- Al6CuRu5 [C2/m, #12]: r²SCAN+SOC average DOS within approximately ±0.4 eV of the Fermi level 0.494 states/eV per atom
- MoZrSe4 [Cm, #8], nanosheet, 2 layers: r²SCAN+D3(BJ) computed electronic band gap 0.27 eV
- fluorite-type Sn2Pt [Fm-3m, #225]: PBEsol volume per atom 22.5 Å³ per atom; vs measured: volume 22.25 Å³/atom (diffraction)
- KPO2F2 [Pnma, #62], neutral native O interstitial, 24-atom cell: DD-r²SCANH computed widest band gap in the vicinity of the Fermi level 10.80 eV, computed HOMO-LUMO gap 10.80 eV
- AgAu2PdBa6 [R3, #146], neutral Au vacancy (next to 1 Ag and 6 Ba), 30-atom cell, from the pure elements: MACE-MPA-0 (machine-learned potential) defect formation enthalpy ΔH_f 1.45 eV
- PbSnBeMgP4 [I-4, #82]: PBEsol hole effective mass (harmonic mean over directions) 0.198 mₑ, Hill-averaged shear modulus G_H 32.30 GPa, isotropic Young's modulus in the Voigt–Reuss–Hill (VRH) scheme 83.08 GPa, stiffness matrix element C11 88.75 GPa, stiffness matrix element C12 52.03 GPa, stiffness matrix element C13 49.71 GPa
- ErHCl [R-3m]: r²SCAN+D3(BJ) volume per atom 18.0 Å³ per atom; vs measured: volume 17.95 Å³/atom (diffraction)
- kermesite (Sb2OS2), nanosheet, 2 layers: vdW-DF3-opt2 electron affinity χ 3.91 eV
- LaNi2GeSb [P4/nmm], (110) surface, 4.3 Å film: r2SCAN computed electronic band gap 0.00 eV
- Pt2ZrS2Se4 [Cm, #8], nanosheet, 1 layer: r²SCAN+D3(BJ) computed smallest valence-to-conduction band gap at the same k-point 1.331 eV
- Cd5S3Te2 [Imm2], (100) surface, 6.5 Å film: r2SCAN E_surf 0.37 J/m²
- Sn8Rh5Ir [P-1, #2]: HSE06 average DOS within approximately ±0.4 eV of the Fermi level 0.391 states/eV per atom
- (010) Pd3As2 surface [Ibam, #72], 20.5 Å film: r2SCAN E_surf 0.64 J/m²
- Al4CuRu4Nb [Amm2, #38]: BEEF-vdW average DOS within approximately ±0.2 eV of the Fermi level 0.368 states/eV per atom
- Ni6MnTiSc4 [P-3m1, #164]: LDA average DOS within approximately ±0.4 eV of the Fermi level 0.938 states/eV per atom, spin polarization near the Fermi level -8.84 %, largest atomic spin magnetic moment 2.284 μ_B
- α-PbO2 [Pbcn], Lu substituting for Pb, 1 in 16: HSE06 computed widest band gap in the vicinity of the Fermi level 0.725 eV, computed HOMO-LUMO gap 0.725 eV, cell spin magnetic moment 1 μ_B, largest atomic spin magnetic moment 0.489 μ_B; vs measured: undoped PbO2 (β, P42/mnm): optical gap 1.7 eV